Compound  Symmetry  System  Method  V/N [Å³/atom]  measured
LiKSO4  F-43m, #216  -  SevenNet-0 (machine-learned potential)  17  LiKSO4 (P63): volume = 14.12 Å³/atom (diffraction)
IrSiGe  Pmn21, #31  -  DFT-LDA  16  -
TiZr2Te6  R-3, #148  -  rVV10  30  -
Zn3VNb2Ti6  Cmmm, #65  (001)-plane biaxial strain: -1.2%  PET-OMat-S (machine-learned potential)  16  -